TmCd2 (P6/mmm); r2SCAN meta-GGA; V/N: 23.4 Å³ per atom; vs observed: TmCd2 (P-3m1): volume = 23.46 Å³/atom (diffraction)
kesterite Cu2MgSnSe4; HSE06 hybrid DFT; V/N: 24.3 Å³ per atom